[DFT (r2SCAN)] BaCoO3 in #166: cell volume per atom = 12 Å^3/atom; vs experimental value: BaCoO3 (P-6m2): volume = 13.11 Å³/atom (diffraction)
[DFT (r2SCAN)] Mn2CoCuAs2 in #122: cell volume per atom = 15 Å^3/atom
[DFT (r2SCAN)] MnAs2 in Pnnm: cell volume per atom = 18 Å^3/atom
[r2SCAN+rVV10] HgCrF6 in #148: cell volume per atom = 13 Å^3/atom; vs experimental value: volume = 13.54 Å³/atom (diffraction)